{"compound": "SnAlCa6O2", "space_group": "Fm-3m", "system": "(001) in-plane biaxial strain of -1.5%", "method": "PBEsol", "volume [Å³ per atom]": 21.5}
{"compound": "CoAu2MgC", "space_group": "P4/mmm", "method": "MS-B86bl", "volume [Å³ per atom]": 14.4}
{"compound": "MnNb2Zr", "space_group": "P4/mmm", "system": "+3% [110] uniaxial strain", "method": "r2SCAN", "volume [Å³ per atom]": 17.4}
{"compound": "Nb6MnAl", "space_group": "Pm-3", "method": "HSE06", "volume [Å³ per atom]": 16.5}
{"compound": "In2Sc2La3N7", "space_group": "I4/mmm", "method": "r2SCAN", "volume [Å³ per atom]": 15.2}
{"compound": "VZn2Se4", "space_group": "I-4", "system": "(001) in-plane biaxial strain of +2.4%", "method": "PET-OMat-S (machine-learned potential)", "volume [Å³ per atom]": 25.5}
{"compound": "Ti3SbO2", "space_group": "P-3m1", "system": "pressurized to 12 GPa", "method": "HSE06", "volume [Å³ per atom]": 11.9}
{"compound": "Pb7STe6", "space_group": "C2/m", "method": "r2SCAN", "volume [Å³ per atom]": 33.6}
{"compound": "Sn2AuCu9", "space_group": "P4/mmm", "method": "PBEsol", "volume [Å³ per atom]": 13.5}
{"compound": "Ti7Te", "space_group": "Fm-3m", "system": "at 6 GPa", "method": "GFN1-xTB (tight binding)", "volume [Å³ per atom]": 17.5}
{"compound": "Ag2Te2Se", "space_group": "C2/m", "system": "(001) in-plane biaxial strain of -4.5%", "method": "PBEsol", "volume [Å³ per atom]": 24.2}
{"compound": "Hf6NiPt", "space_group": "Pm-3", "method": "PET-OMat-S (machine-learned potential)", "volume [Å³ per atom]": 19.5}
{"compound": "FeAsO4", "space_group": "C2", "method": "PET-OMat-S (machine-learned potential)", "volume [Å³ per atom]": 18.7, "observed": "FeAsO4 (P21/c): volume = 12.36 Å³/atom (diffraction)"}
{"compound": "orthorhombic TiBaO3", "method": "HSE06", "volume [Å³ per atom]": 12.9, "observed": "volume = 12.85 Å³/atom (diffraction)"}
{"compound": "Fe2NiPtGe8", "space_group": "Immm", "method": "SevenNet-l3i5 (machine-learned potential)", "volume [Å³ per atom]": 18.2}
{"compound": "V4O9", "space_group": "Pnma", "system": "+1.5% [010] uniaxial strain", "method": "MACE-MPA-0 (machine-learned potential)", "volume [Å³ per atom]": 12.2, "observed": "unstrained V4O9 (Pnma): volume = 11.76 Å³/atom (diffraction)"}
{"compound": "Zn2HgTe3", "space_group": "Imm2", "method": "PET-OMAD-S (machine-learned potential)", "volume [Å³ per atom]": 30.0}
{"compound": "In3Al2As2Sb3", "space_group": "Cm", "system": "-1% biaxial strain in the (001) plane", "method": "PET-OMAD-S (machine-learned potential)", "volume [Å³ per atom]": 29.3}
{"compound": "YMnPdGe2", "space_group": "I-4m2", "method": "GAM", "volume [Å³ per atom]": 18.7}
{"compound": "TaW2S4Te2", "space_group": "P3m1", "method": "rev-vdW-DF2", "volume [Å³ per atom]": 20.9}
{"compound": "SnLa2SrO6", "space_group": "R-3", "method": "PBEsol", "volume [Å³ per atom]": 15.5}
{"compound": "Kr", "space_group": "Im-3m", "system": "pressurized to 2 GPa", "method": "LDA", "volume [Å³ per atom]": 32.5}
{"compound": "MoCrNb4B4", "space_group": "P4/m", "method": "PET-OMat-S (machine-learned potential)", "volume [Å³ per atom]": 12.0}
{"compound": "Ga7P6Sb", "space_group": "Cm", "method": "GFN1-xTB (tight binding)", "volume [Å³ per atom]": 23.3}